{"formula": "Ti7InN2", "sg": "Fm-3m", "xc": "MS1", "density of states within about 0.2 eV of the Fermi level [states/eV per atom]": 1.050}
{"formula": "Ca₄BiTe₂Cl", "sg": "I4/mmm", "xc": "DFT (r2SCAN)", "volume [Å³ per atom]": 31.6}
{"formula": "Be₄IrAl", "sg": "F4̄3m", "xc": "hybrid DFT (HSE06)", "theoretical smallest direct gap [eV]": 1.438}
{"formula": "Na₂PbGeTe₃Se", "sg": "Cm", "xc": "DFT (r2SCAN)", "formation energy [eV per atom]": -0.64}
{"formula": "CaMgC₄", "sg": "Cmmm", "xc": "DFT-PBEsol", "remark": "doubtful: the cell and its end members may not have kept one structure", "energy of mixing from MgC2 and CaC2 in the P42/mnm structure [meV/atom]": 7.334}
{"formula": "Ti2Zr2GeSi", "sg": "P4mm", "xc": "DFT (r2SCAN)", "formation energy [eV per atom]": -0.48}
{"formula": "β-Ga₂O₃", "case": "-2% strain applied along the [010] axis", "xc": "GFN1-xTB (tight binding)", "volume [Å³ per atom]": 11.1, "experimental value": "unstrained Ga2O3 (C2/m): volume 10.44 Å³/atom (273 K, diffraction)"}
{"formula": "Ti₆PtTe₂", "sg": "P6̄2m", "xc": "SCAN", "volume [Å³ per atom]": 17.8}